compound	symmetry	case	method	remark	result	lab value
In3GaP3As	Amm2	-	GW (G₀W₀@r2SCAN)	-	calculated Eg^dir 1.247 eV	-
ScBr3	Pm-3m	-	DFT-HSE06	-	calculated Eg^dir 3.605 eV	ScBr3 (R-3): optical gap 3.5 eV (p to d band edge, approximate, optical absorption)
K2ZnSe2	Ibam	-	DD-RSH-CAM	-	calculated Eg^dir 4.100 eV	band gap 3.4 eV (powder, diffuse reflectance)
orthorhombic BaTiO3	-	+1.5% shear strain between [010] and [001]	DFT-HSE06	-	calculated Eg^dir 4.132 eV	unstrained BaTiO3 (P4mm): smallest direct gap 3.05 eV (298 K, optical absorption)
Sc2ZnTiO6	R-3	-	DFT-HSE06	-	calculated Eg^dir 4.803 eV; reciprocal of the direction-averaged inverse hole effective mass 1.073 m_0; Hill shear modulus 73.56 GPa; E_Hill 191.0 GPa; elastic constant C11 294.2 GPa; elastic constant C12 147.1 GPa	-
CuHg2AlTeS3	P1	-	DFT-HSE06	-	calculated Eg^dir 1.200 eV; reciprocal of the direction-averaged inverse hole effective mass 0.330 m_0	-
tetragonal GeO2	-	+1.5% shear strain between [001] and [100]	DFT-HSE06	-	calculated Eg^dir 3.848 eV; E_strain 1.030 meV/atom; shearing stress (τ) 2.378 GPa	unstrained GeO2 (rutile, P42/mnm): band gap 4.68 eV (10 K, optical absorption)
InAlPAs	Pmm2	-	DFT-HSE06	-	calculated Eg^dir 1.892 eV	-
Ga2AlNP2	Imm2	-	WC	-	calculated Eg^dir 0.367 eV	-
KNa2P	R3m	-	r2SCAN50	-	calculated Eg^dir 2.496 eV	-
Ca2SeTe	P-6m2	-	DFT (LDA)	-	calculated Eg^dir 2.307 eV	-
BaSrSe2O6	R-3	-	DFT-HSE06	-	calculated Eg^dir 5.953 eV	-
Ba2ZnO2ClBr	I4mm	-	DFT-r2SCAN	-	calculated Eg^dir 3.404 eV	-
GaAl4N5	I4/m	+0.5% uniaxial strain along [001]	DD-r2SCANH	-	calculated Eg^dir 5.883 eV	-
ZrRuFeGe	F-43m	-	DFT-HSE06	-	calculated Eg^dir 1.437 eV; reciprocal of the direction-averaged inverse hole effective mass 0.258 m_0; Hill shear modulus 122.0 GPa; E_Hill 308.0 GPa; elastic constant C11 375.6 GPa; elastic constant C12 136.0 GPa	-
BaSeSO6	R3	+1.6% biaxial strain in the (0001) plane, other dimensions held	HSE06+D3	doubtful: a control may not isolate what it is meant to, or may not be quite as described	calculated Eg^dir 5.526 eV; E_strain 1.230 meV/atom; average in-plane stress (σxx + σyy)/2 (tensile > 0) 0.965 GPa	-
BaCdOSe	P63mc	-	DD-RSH-CAM	-	calculated Eg^dir 3.326 eV	-
RbAuS2	P4/mbm	-	DFT-PBEsol	-	calculated Eg^dir 1.581 eV	-
GaAl4As3Sb2	R3m	-	DFT-HSE06	-	calculated Eg^dir 1.218 eV	-
Sr2Bi2O7	Imma	+1% biaxial strain in the (010) plane	TASK	-	calculated Eg^dir 1.494 eV	-
RuPtO4	Cmmm	+1.2% biaxial strain in the (001) plane	HISS	doubtful: the run may have ended in a false, metastable or unconverged electronic or spin state	calculated Eg^dir 0.860 eV	-
NaAlS2	C2/c	-	DD-RSH-CAM	-	calculated Eg^dir 5.585 eV	-
MgC2	C2/m	-	GW (G₀W₀@r2SCAN)	-	calculated Eg^dir 5.479 eV	-
NaAg2ScCl6	R-3	+1% uniaxial strain along [1-100]	DD-r2SCANH	doubtful: differences from other cells or methods may come from unequal k-meshes, smearings or other settings	calculated Eg^dir 6.177 eV	-
CaIn2SnO6	R3	at 9 GPa	DFT-r2SCAN	-	calculated Eg^dir 2.817 eV	-
SrIn2I4	C2/m	-0.8% biaxial strain in the (010) plane	DFT-HSE06	-	calculated Eg^dir 2.983 eV	-
Ga4SnSb2Se	I-42m	-	r2SCAN0	-	calculated Eg^dir 1.351 eV	-
TiIrSb	F-43m	on the lattice of TiIrBi	DSH	-	calculated Eg^dir 1.968 eV	unstrained TiIrSb (F-43m): smallest direct gap 2.4 eV (powder, diffuse reflectance)
zinc blende Si0.5Ge0.5	-	-0.5% uniaxial strain along [110]	HSEsol	-	calculated Eg^dir 2.523 eV	-
MgO	P3m1	-	DFT-HSE06	-	calculated Eg^dir 5.114 eV	MgO (Fm-3m): band gap 8.0 eV (probably optical gap)
CdHgBe2Te4	P3m1	-	SCAN	-	calculated Eg^dir 0.642 eV	-
LuScCu2O2Se2	P4mm	-	DFT-HSE06	-	calculated Eg^dir 2.253 eV	-